First-principles data

| compound | space group | system | expt. | theory | remark | result |
|---|---|---|---|---|---|---|
| NaIrPbH6 | P4/nmm, #129 | - | - | DFT (r2SCAN) | - | calculated minimum direct energy gap 2.18 eV |
| ordered GeI0.5Cl3.5 | Cm, #8 | - | - | r2SCAN+D4 | - | formation enthalpy -1.02 eV atom⁻¹ |
| Rb3PdAuO4 | Cmcm, #63 | - | - | DFT (r2SCAN) | - | formation enthalpy -1.10 eV atom⁻¹ |
| Be2PtSe3 | P-4m2, #115 | temperature: 300 | - | Boltzmann equation in PET-MAD, on a structure that the potential relaxed and DFT didn't | - | relative coherence contribution to the lattice thermal conductivity at 300 K (BTE, machine-learned potential) 0.0 %; proportion of heat-carrying phonon scattering due to 4-phonon interactions at 300 K (Peierls-Boltzmann equation, machine-learning force field) 7 %; phonon mean free path at which the normalized cumulative κL reaches 0.5 (BTE with an MLFF, T = 300 K) 85.5 nm |
| Ta2NbRu | Fm-3m, #225 | - | - | linear response in PBEsol | - | electron-phonon interaction constant λ 0.28 |
| TaNiPt2 | I4/mmm, #139 | - | - | DFT (PBE) | - | volume per atom 14.8 A^3/atom |
| Sb2Se2S | P21/m | - | - | DFT (PBEsol) | without LO-TO splitting | highest Γ-point phonon frequency 303 cm⁻¹ |
| LiBiS2 | Fd-3m, #227 | - | - | hybrid DFT (HSE06) | - | calculated bandgap energy 2.52 eV |
| thoreaulite (SnTa2O6) | - | element: O | - | DFT (r2SCAN) | - | avg. screening shift (O 1s) 1.29 eV |
| beta-LiAl | Fd-3m | - | - | DFT (r2SCAN) | - | α_sol (flat surface) 40 %; plasmonic FOM (−Re ε/Im ε) at 633 nm 0.00; spectral reflectance at 633 nm 63 %; luminous transmittance in daylight (10 nm film) 9 %; absolute reflectance anisotropy between polarizations at 633 nm 0 points; middle principal plasma frequency normalised by the highest 1 |
| LaB2C2 | I4/mcm | - | LaB2C2 (P4/mbm): volume 11.55 Å³/atom (diffraction) | PBEsol, at 300 K with vibrations | - | mean atomic volume at T = 300 K from the PBEsol functional with lattice vibrations 11.44 A^3/atom |
| MgZnO2 | I41/amd | - | - | DFT (r2SCAN) | - | electron density-of-states effective mass 0.302 m₀; effective electron mass mn* in the direction of lowest mass 0.304 m₀; heaviest principal electron mass 0.312 m₀; energy separation to the next conduction band at the CBM 3.41 eV; hole density-of-states effective mass 5.201 m₀; effective hole mass mh* along the direction of smallest mass 0.639 m₀ |